{"compound": "monoclinic Cd3In2SnO8", "space_group": "Cm", "method": "MACE-MPA-0 (machine-learned potential)", "E_f [eV atom⁻¹]": -1.46}
{"compound": "rhombohedral TiMoC2", "space_group": "R-3m", "method": "GGA-PBEsol", "E_f [eV atom⁻¹]": -0.52}
{"compound": "NbMoC2", "space_group": "P-3m1", "method": "r²SCAN", "E_f [eV atom⁻¹]": -0.11}
{"compound": "Li2ZnGe2O6", "space_group": "P2", "method": "PBE+D3", "E_f [eV atom⁻¹]": -1.74}
{"compound": "δ-WN", "space_group": "P-6m2", "method": "WC", "remark": "doubtful: it includes the strain energy of another functional's geometry", "E_f [eV atom⁻¹]": -0.26, "experimental value": "formation enthalpy -24.5 kJ/mol (δ, WC-type, 298 K)"}
{"compound": "cubic Ni2CuZn", "space_group": "Fm-3m", "method": "MACE-MPA-0 (machine-learned potential)", "E_f [eV atom⁻¹]": -0.10}
{"compound": "monoclinic TiTaSi4", "space_group": "C2/m", "method": "GGA-PBEsol", "E_f [eV atom⁻¹]": -0.51}
{"compound": "beta-MgCl2", "space_group": "P-3m1", "method": "rSCAN", "remark": "doubtful: it includes the strain energy of another functional's geometry", "E_f [eV atom⁻¹]": -2.15, "experimental value": "MgCl2 (R-3m): formation enthalpy -641.7 kJ/mol (298 K, reviewed thermochemical data)"}
{"compound": "monoclinic HfPtS2Se2", "space_group": "Pm", "method": "r2SCAN+D3(BJ)", "E_f [eV atom⁻¹]": -1.02}
{"compound": "monoclinic HfZrSe2Te2", "space_group": "Pm", "system": "freestanding sheet, thickness 1 layer", "method": "PET-OMAD-S (machine-learned potential)", "remark": "doubtful: it includes the strain energy of another functional's geometry", "E_f [eV atom⁻¹]": -1.07}
{"compound": "LiZnPSe4", "space_group": "I-4", "method": "GGA-PBEsol", "E_f [eV atom⁻¹]": -0.48}
{"compound": "3R-molybdenum ditelluride", "space_group": "R3m", "system": "freestanding sheet, thickness 1 layer", "method": "rev-vdW-DF2", "E_f [eV atom⁻¹]": -0.17}
{"compound": "monoclinic Ni2Cu2Al3", "space_group": "C2/m", "method": "GGA-PBE", "E_f [eV atom⁻¹]": -0.34}
{"compound": "trigonal Ta3NbN4Br4", "space_group": "P3m1", "method": "SevenNet-l3i5 (machine-learned potential)", "remark": "doubtful: it includes the strain energy of another functional's geometry", "E_f [eV atom⁻¹]": -0.49}
{"compound": "Hf3Ta5C5", "space_group": "Cm", "method": "MACE-MPA-0 (machine-learned potential)", "E_f [eV atom⁻¹]": -0.69}
{"compound": "CdMgSe2", "space_group": "Pmc21", "method": "GGA-PBEsol", "E_f [eV atom⁻¹]": -0.89}